First-principles data

NbS6TiV (R3, #146), using the VHfNbS6 cell parameters
functional: r2SCAN+D3(BJ)
density of states within about 0.2 eV of the Fermi level: 0.399 states/eV per atom
spin polarisation near the Fermi level: 90.63 %
largest spin moment on one atom: 1.500 μB

HfSSe3Te2Zr2 (Cm, #8)
functional: LDA
density of states within about 0.2 eV of the Fermi level: 0.163 states/eV per atom

Fe2Ta3Zr2 (C2/m, #12), -2.4% (001) biaxial strain
functional: PBEsol
volume: 16.7 Å³ per atom

C4H8N2O4 (C2/m, #12), under an applied pressure of 8 GPa
functional: rVV10
volume: 7.5 Å³ per atom
experiment: C4H8N2O4 (C2/m) at ambient pressure: volume = 9.35 Å³/atom (diffraction)

Ag2Co2Ir3 (Cm, #8), -0.8% (001) biaxial strain
functional: HSE06
remark: doubtful: it relaxed to a cell whose proportions differ from the given one's by over 8%
net magnetic moment: 0.88 μB per atom

Mo2NbPtTe8 (P2/m, #10)
functional: rev-vdW-DF2
theoretical band gap: 0.00 eV

NiPdV6 (Pm-3, #200)
functional: SevenNet-l3i5 (machine-learned potential)
shear modulus (Hill average): 47.97 GPa
Young's modulus (Hill average): 132.9 GPa
elastic constant C11: 256.0 GPa
elastic constant C12: 162.5 GPa
elastic constant C44: 48.80 GPa
Poisson's ratio (Hill average): 0.386

MnPd11 (Immm, #71)
functional: PBEsol
remark: not the ground state
theoretical band gap: 0.00 eV

FeRh2Al4 (I4/mmm)
functional: vdW-DF
density of states within about 0.2 eV of the Fermi level: 0.409 states/eV per atom

BiLa3Se2 (P-3m1, #164), +1.5% (0001) biaxial strain
functional: r2SCAN
lattice constant a: 4.525 Å
lattice constant c: 10.66 Å
density: 6.884 g/cm³
mean distance to the nearest neighbour: 3.134 Å
shortest distance from Bi to its first shell of neighbours: 3.269 Å
longest distance from Bi to its first shell of neighbours: 3.269 Å

MnFeGe (Pmmn), +2.4% biaxial strain in the (001) plane
functional: MACE-MPA-0 (machine-learned potential)
energy relative to the unstrained cell: 11.13 meV/atom
mean in-plane stress, positive in tension: 5.319 GPa

Nb2SeTe5Zr (P3m1, #156), +1.2% (0001) biaxial strain
functional: r2SCAN+D3(BJ)
density of states within about 0.2 eV of the Fermi level: 0.634 states/eV per atom
energy relative to the unstrained cell: 2.597 meV/atom
mean in-plane stress, positive in tension: 1.241 GPa

Fe6Ge6U (P6/mmm, #191)
functional: PBEsol+SOC
net magnetic moment: 0.64 μB per atom

alpha-PbO2-type O2Sn (Pbcn, #60), -1.2% [001] uniaxial strain
functional: r2SCAN
onset of strong absorption (10 per μm): 4.154 eV
reflectance at 589 nm: 12.49 %
refractive index at 589 nm: 2.093
extinction coefficient at 589 nm: 0.006
refractive index at 193 nm: 2.256
extinction coefficient at 193 nm: 0.547
experiment: unstrained O2Sn (P42/mnm): refractive index = 2 (at 589 nm)

In2AsBi (I-42d)
functional: SevenNet-0 (machine-learned potential)
bulk modulus: 35 GPa

Al2NiRu (P4/mmm, #123)
functional: HSE06
elastic Debye temperature: 576.6 K